Computed values

We ran TASK on Br1 Cl3 Na2 [C2/m, no. 12] and found that its calculated difference between the minimum direct gap and the fundamental gap with the TASK functional is 0.06 eV.

We ran r2SCAN meta-GGA on Ag2 Eu3 [P4/mbm, no. 127] and found that its volume per atom is 30.7 Å3/atom. Measurements on Ag2 Eu3 (P4/mbm) find a volume of 32.32 Å³/atom (diffraction).

When RbTlSeO3 [P-3m1] is calculated with r2SCAN meta-GGA, the volume per atom is 21.2 Å3/atom.

When Co1 K1 Ni2 O6 [Cm, no. 8] is calculated with r²SCAN+rVV10, the formation energy from the elements is -1.34 eV/atom.

We ran r2SCAN meta-GGA on RbLiO [Pnma] and found that its net magnetization is 0.00 μB/atom.

When F1 O1 Tl1 [Pbcm, no. 57] is calculated with r2SCAN meta-GGA, the volume per atom is 14.0 Å3/atom.

We ran r2SCAN meta-GGA on As2 Nb1 Pr2 Sc1 [P4̄m2, no. 115] (remark: 4f moments left out; the magnetic order is undecided) and found that its net magnetization is 0.21 μB/atom.

When Mn6FeOsGe [Pmn21] is calculated with r2SCAN meta-GGA, the crystal density is 8.81 g/cm³, the cohesive energy (E_coh) is 4.07 eV/atom and the D(E_F) is 0.51 per eV per atom.